Formula  Symmetry  System  Method  Remark  Result  observed
KLi2F3  Immm, #71  (010) in-plane biaxial strain of +1.6%  HISS  -  lowest optical phonon frequency at Γ (imaginary shown as negative) 121.1 cm⁻¹  -
HgGeTe  P3m1, #156  -  hybrid DFT (HSE06)  -  density of states within about 0.4 eV of the Fermi energy 0.140 states/eV per atom  -
MgCd2Zn2O5  Imm2  -  PET-OMat-S (machine-learned potential)  -  K_0 109 GPa  -
ScLaAgCu  F-43m, #216  -  hybrid DFT (HSE06)  -  density of states within about 0.2 eV of the Fermi energy 0.557 states/eV per atom  -
MoAs  P-6m2, #187  -3% strain along the [0001] axis, no transverse cell relaxation  DFT-PBEsol  -  basal-plane resistivity scaling figure of merit (ρ_0λ) 13.13 10⁻¹⁶ Ω m²; product of resistivity and electron mean free path along the c direction 9.746 10⁻¹⁶ Ω m²; strain energy per atom 19.75 meV per atom; tension-positive uniaxial stress -13.89 GPa  -
As2Se3  P-3m1, #164  (0001) in-plane biaxial strain of +0.8%  HSE06+D3  without LO-TO splitting  highest phonon wavenumber at q = 0 (without LO–TO splitting) 266 cm⁻¹  -
D03 Mg3Y  Fm-3m, #225  -  rSCAN  -  V/N 24.4 Å3/atom  -
Cu2Ge3O8  C2/m, #12  -  DFT (r2SCAN)  not the ground state  highest Gamma-point phonon wavenumber of the calculated cell 735.1 cm⁻¹  -
CrCl3  R-3c, #167  -  DFT (LDA)  -  maximum spin magnetic moment on a single atom 2.577 μ_B  CrCl3 (R-3): ordered moment = 2.86 μB (for Cr, at 5.5 K, by neutron diffraction, on a single crystal)
NbMo7  Cmmm  -  HISS  -  theoretical band gap 0.00 eV  -
Zr2TiAu  P42/mmc, #131  -  DFT (r2SCAN)  -  ΔH_f -0.34 eV per atom  -
BaIn2TeSe3  C2, #5  -3% equibiaxial strain in (100), other strain components zero  DFT (r2SCAN)  -  strain energy per atom 11.69 meV per atom; mean in-plane normal stress in the tension-positive convention -2.016 GPa  -
Ge3C  P3m1  -2.4% biaxial strain in the (10-10) plane  DFT (LDA)  -  density of states within about 0.2 eV of the Fermi energy 0.217 states/eV per atom; Fermi-surface average of v_F 4.462 10⁵ m/s; strain energy per atom 12.92 meV per atom; mean in-plane normal stress in the tension-positive convention -5.154 GPa  -
Mg2Cd2Hg2TeS5  C2, #5  uniaxial strain ∥ [010]: +1.5%  DFT-PBEsol  -  lowest optical phonon frequency at Γ (imaginary shown as negative) 20.88 cm⁻¹  -
Sc6Ni2PdZn3  Cmmm  -  DFT (r2SCAN)  -  density of states within about 0.4 eV of the Fermi energy 0.641 states/eV per atom; modulus of rigidity (Hill average) 48.05 GPa; polycrystalline Young's modulus (Hill) 123.7 GPa; highest Gamma-point phonon wavenumber of the calculated cell 258.3 cm⁻¹; energy of mixing ΔE_mix (reference states: Sc2PdZn and Sc2NiZn, both in space group P4/mmm) 7.488 meV per atom; Poisson's ratio (Voigt–Reuss–Hill average) 0.287  -
SrMg2Y  Fm-3m, #225  -  PET-OMat-S (machine-learned potential)  -  lowest optical phonon frequency at Γ (imaginary shown as negative) 111.1 cm⁻¹  -